DFT (PBEsol) gives the AgGaLa6 (100) surface (I4/mmm, tetragonal) (8.0 Å film) an E_vac − EF of 3.0 eV. DFT (PBEsol) predicts that the As2Ni4Sc (001) surface (P42/mnm, tetragonal) (7.4 Å film) has an E_vac − EF of 4.7 eV. hybrid DFT (HSE06) predicts that the La4Se5Sr (110) surface (I4/mmm, tetragonal) (12.1 Å film) has an E_vac − EF of 2.3 eV. DFT (PBEsol) predicts that the (001) surface of Sr3Au2Sn2 (C2/m) (15.1 Å film) has an E_vac − EF of 3.3 eV. hybrid DFT (HSE06) predicts that the CuGaY2 (110) surface (P4/mmm, tetragonal) (7.3 Å film) has an E_vac − EF of 3.4 eV. DFT (r2SCAN) predicts that a (110)-oriented film of NbNi2Sn (about 11 Å thick, with Al for the outermost Sn) has an E_vac − EF of 4.5 eV. AM05 predicts that a (11-20)-oriented film of Bi2HgSn (about 9 Å thick ({110} on the underlying cubic axes), with Cd for the outermost Hg) has an E_vac − EF of 4.1 eV. r²SCAN+rVV10 gives the (110) surface of MgNbCo2 (Fm-3m) (4.2 Å film) an E_vac − EF of 4.2 eV. DFT (r2SCAN) gives the (110) surface of Y3Pd2Al (P4/mmm) (9.8 Å film) an E_vac − EF of 3.3 eV. r²SCAN+SOC predicts that the Ba2Pt3Zn6 (10-10) surface (P-62m, hexagonal) (20.3 Å film) has an E_vac − EF of 2.8 eV. DFT (r2SCAN) predicts that the AlC2SiTi4 (11-20) surface (P-6m2, hexagonal) (6.1 Å film) has an E_vac − EF of 3.1 eV. r²SCAN+rVV10 predicts that the AlCo2W (110) surface (P4/mmm, tetragonal) (3.8 Å film) has an E_vac − EF of 4.7 eV. DFT (PBEsol) gives a (001)-oriented film of NiRuSi (about 10 Å thick (on the ordered crystal's own axes), with Ir for the outermost Ni) an E_vac − EF of 4.9 eV. DFT-LDA predicts that the (100) surface of Au (C2/m) (8.9 Å film) has an E_vac − EF of 5.5 eV. When Au (Fm-3m) is measured, the work function is 5.22 eV ((100) face). hybrid DFT (HSE06) predicts that the (001) surface of NiCu8 (I4/mmm) (5.3 Å film) has an E_vac − EF of 4.5 eV. DFT (PBEsol) gives the Al4Fe5W (101) surface (P4/mmm, tetragonal) (8.5 Å film) an E_vac − EF of 4.2 eV. r²SCAN+SOC gives the Cu5IrZr6 (010) surface (Cmmm, orthorhombic) (13.6 Å film) an E_vac − EF of 3.7 eV. DFT (PBEsol) predicts that the (0001) surface of Ti6Ta2Mo (P-3) (8.4 Å film) has an E_vac − EF of 3.4 eV. hybrid DFT (HSE06) predicts that the (10-10) surface of Mg3La3Ir2Au (P-62m) (13.1 Å film) has an E_vac − EF of 2.3 eV. hybrid DFT (HSE06) predicts that the CuAl2-type NiTa2 (100) surface (12.3 Å film) has an E_vac − EF of 3.6 eV. DFT (r2SCAN) gives the Ge2MnNiY (100) surface (I-4m2, tetragonal) (4.0 Å film) an E_vac − EF of 3.8 eV. DFT (PBEsol) predicts that the (010) surface of MnFe4Ni (Amm2) (4.2 Å film) (remark: doubtful) has an E_vac − EF of 4.1 eV. AM05 predicts that the (101) surface of PtIn2 (I4/mcm) (8.5 Å film) has an E_vac − EF of 4.1 eV. LDA+SOC predicts that the MoV (001) surface (Fd-3m, cubic) (10.6 Å film) has an E_vac − EF of 4.0 eV. HSE12s+SOC gives the (110) surface of Ti3RhZn2 (P4mm) (8.8 Å film) an E_vac − EF of 4.6 eV. DFT (r2SCAN) gives the Mn2Rh3Sb (10-10) surface (P-3m1, trigonal) (7.5 Å film) an E_vac − EF of 4.2 eV. r²SCAN+SOC predicts that the (001) surface of ZrTiSn (P4/nmm) (7.7 Å film) has an E_vac − EF of 3.6 eV. LDA+U gives a (10-10)-oriented film of O6Ti2W (about 13 Å thick (on the ordered crystal's own axes), with Mo for the outermost Ti) an E_vac − EF of 3.9 eV. DFT (r2SCAN) gives the Ga3RhY2 (10-10) surface (P63/mmc, hexagonal) (4.7 Å film) an E_vac − EF of 3.0 eV. DFT (PBEsol) predicts that the (11-20) surface of Ti4AlC2S (P-6m2) (7.8 Å film) has an E_vac − EF of 3.5 eV. vdW-DF-cx gives the (100) surface of Ta6CrRu (I4/mmm) (6.7 Å film) an E_vac − EF of 4.3 eV. HISS predicts that the CaMgSb2 (100) surface (Pmmn, orthorhombic) (10.9 Å film) has an E_vac − EF of 4.2 eV.